DFT results

Sn substituting for Al in AgAlO2 (P63/mmc) (1 in 8) was studied in PBEsol, where its cell length a equals 2.921 Å, its unit-cell parameter c equals 12.44 Å, its doped-site bond distance d_avg, averaged over the 6 nearest neighbours equals 2.053 Å and its change in cell volume per atom equals 4.927 %. Within PBEsol, PdSe2 (Pa-3) is found to have a cell length a of 6.152 Å, a calculated density of 7.540 g cm⁻³, a mean nearest-neighbour (NN) spacing of 2.495 Å and a smallest interatomic separation of 2.458 Å. Measurements on PdSe2 (distorted pyrite-type orthorhombic, Pbca) find a density of 6.77 g/cm³. Within PBE, LaCo2As2 (I4/mmm, No. 139) is found to have a cell length a of 4.070 Å, a unit-cell parameter c of 10.57 Å, a calculated density of 7.714 g cm⁻³, a mean nearest-neighbour (NN) spacing of 2.525 Å and a smallest interatomic separation of 2.349 Å. Measurements on it find a = 4.044, c = 10.52 Å (298 K, diffraction). Within PBE, CaTiO3 (calcium titanate) (Imma, No. 74) is found to have a cell length a of 5.474 Å, a b-axis length of 7.671 Å, a unit-cell parameter c of 5.472 Å, a calculated density of 3.929 g cm⁻³, a mean nearest-neighbour (NN) spacing of 2.043 Å and a mean separation ⟨d⟩ between titanium and its 6 closest neighbors of 1.969 Å. In experiments on CaTiO3 (perovskite, Pnma), the density is 4.03 g/cm³ (293 K).